LiZnP in F-43m by revPBE -> computed least direct gap 1.46 eV
beta-SrCN₂ in R3̄m, rhombohedral, at the r2SCAN geometry by LC-ωPBE -> computed least direct gap 10.61 eV
monoclinic Zn₂MoO₄(TeO₃) in P2₁, monoclinic, at the r2SCAN geometry by G0W0@HSE06 -> computed least direct gap 6.12 eV
orthorhombic Cs₂Sb in Pnma, orthorhombic by HSE06 -> computed least direct gap 0.73 eV
rock-salt CaSe in Fm3̄m, cubic, after r2SCAN+rVV10 structural relaxation by evGW0 -> computed least direct gap 5.25 eV [measured: smallest direct gap = 4.9 eV (at an unstated temperature)]
CuHg(SeO3)2 in P21/c by vdW-DF-cx -> computed least direct gap 0.83 eV
diamond cubic Si in Fd3̄m, cubic, at the r2SCAN geometry by G0W0@r²SCAN -> computed least direct gap 3.42 eV [measured: smallest direct gap = 3.4 eV (diamond, approximate)]
chiolite Na₅Al₃F₁₄ by revTPSS -> computed least direct gap 6.98 eV
monoclinic Li₂ZrO₃ in C2/c, monoclinic by r²SCANh -> computed least direct gap 5.39 eV [measured: smallest direct gap = 5.5 eV (powder, UV-vis diffuse reflectance)]
tetragonal ThOS in P4/nmm, tetragonal by MS2 -> computed least direct gap 1.35 eV [measured: band gap = 2.22 eV (single crystal, single-crystal optical absorption)]
orthoferrite TbFeO₃ by PBE+D3 (remark: 4f levels left out) -> computed least direct gap 0.53 eV
β-CdP₂ by r²SCANh -> computed least direct gap 2.29 eV [measured: band gap = 2.06 eV (single crystal, 300 K)]
orthorhombic SiS₂ by PBE0 -> computed least direct gap 5.43 eV
Tl2Te3 in Cc by HSE06 -> computed least direct gap 1.21 eV [measured: Tl2Te3 (C2/c): band gap = 0.68 eV]
scheelite-type CaMoO₄ in I4₁/a, tetragonal, at the r2SCAN geometry by r²SCANh -> computed least direct gap 4.65 eV [measured: band gap = 3.87 eV (powder, optical band gap)]
tetragonal Tl₂CdSnSe₄ in I4̄2m, tetragonal by HSE06 -> computed least direct gap 1.28 eV [measured: band gap = 1.39 eV (optical)]